Sr$_2$BN$_2$F in No. 62, Lu$_\text{Sr}$ defect (9-fold site), 1 in 16 / GGA-PBEsol / calculated widest gap in the density of states around E$_F$ 2.538 eV / calculated energy of the lowest unoccupied state relative to the highest occupied state 0.000 eV
RbCrCl$_3$ in No. 15 / HSE06 (remark: not the ground state) / calculated widest gap in the density of states around E$_F$ 3.312 eV / calculated energy of the lowest unoccupied state relative to the highest occupied state 3.312 eV / maximum site-projected spin moment 3.603 Bohr magnetons
Rb$_2$TiBrI$_5$ in No. 107, neutral Va$_\text{Ti}$ defect, 36-atom cell / HSE06 / calculated widest gap in the density of states around E$_F$ 1.925 eV / calculated energy of the lowest unoccupied state relative to the highest occupied state 1.925 eV
ordered InSe$_{0.5}$S$_{0.5}$ in No. 44, neutral Va$_\text{In}$ defect (site 1 of 4), 32-atom cell / r2SCAN+D3(BJ) / calculated widest gap in the density of states around E$_F$ 1.163 eV / calculated energy of the lowest unoccupied state relative to the highest occupied state 0.000 eV
InGa$_2$N$_3$ in No. 31, Sn$_\text{In}$ defect, 1 in 4 / LDA / calculated widest gap in the density of states around E$_F$ 0.581 eV / calculated energy of the lowest unoccupied state relative to the highest occupied state 0.000 eV
HfCrRuAl in No. 216 / HSE06 / calculated widest gap in the density of states around E$_F$ 0.626 eV / calculated energy of the lowest unoccupied state relative to the highest occupied state 0.626 eV / maximum site-projected spin moment 3.463 Bohr magnetons
FrCuCl3 in C2/c, O substituting for Cl (5-fold site), 1 in 18 / SOGGA / calculated widest gap in the density of states around E$_F$ 2.840 eV / calculated energy of the lowest unoccupied state relative to the highest occupied state 0.201 eV
K3B6O10Cl in R3m / r²SCAN / calculated widest gap in the density of states around E$_F$ 6.105 eV / calculated energy of the lowest unoccupied state relative to the highest occupied state 6.105 eV
Cu$_3$Nb$_2$O$_8$ in No. 2, Rh$_\text{Nb}$ defect, 1 in 4 / r2SCAN+D3(BJ) (remark: not the ground state; doubtful) / calculated widest gap in the density of states around E$_F$ 0.833 eV / calculated energy of the lowest unoccupied state relative to the highest occupied state 0.264 eV [experiment: Cu3Nb2O8 (P-1): band gap 2.5 eV (film, 145 nm, 295 K, UV-vis absorption edge)]
strontium zinc oxide (SrZnO$_2$) in No. 152, P$_\text{O}$ defect, 1 in 18 / DD-RSH-CAM (remark: doubtful) / calculated widest gap in the density of states around E$_F$ 2.811 eV [experiment: SrZnO2 (Pnma): band gap 3.95 eV (nanostructure, optical absorption edge)]
wurtzite-stannite MgCu$_2$SiS$_4$ / LDA / calculated widest gap in the density of states around E$_F$ 1.534 eV / calculated energy of the lowest unoccupied state relative to the highest occupied state 1.534 eV [experiment: band gap 3.2 eV (powder, UV/Vis/NIR diffuse reflectance)]
BaMgBiF in No. 129, Ag$_\text{Mg}$ defect, 1 in 8 / DD-r2SCANH / calculated widest gap in the density of states around E$_F$ 1.366 eV / maximum site-projected spin moment 0.099 Bohr magnetons [experiment: undoped BaMgBiF (LaOAgS-type (1111) tetragonal, P4/nmm): band gap 0.9 eV (powder, diffuse reflectance)]
Rb2Cd2OSe2 in C2/m / CAM-B3LYP / calculated widest gap in the density of states around E$_F$ 4.939 eV / calculated energy of the lowest unoccupied state relative to the highest occupied state 4.939 eV
trigonal silver fulminate (AgNCO), Hg$_\text{Ag}$ defect, 1 in 6 / HSE06 / calculated widest gap in the density of states around E$_F$ 2.969 eV / calculated energy of the lowest unoccupied state relative to the highest occupied state 0.000 eV
Sr$_6$ZrO$_8$ in No. 225 / LDA / calculated widest gap in the density of states around E$_F$ 3.662 eV / calculated energy of the lowest unoccupied state relative to the highest occupied state 3.662 eV
aluminum tetraoxycarbide (Al$_4$CO$_4$) in No. 36 / HSE06 / calculated widest gap in the density of states around E$_F$ 5.183 eV / calculated energy of the lowest unoccupied state relative to the highest occupied state 5.183 eV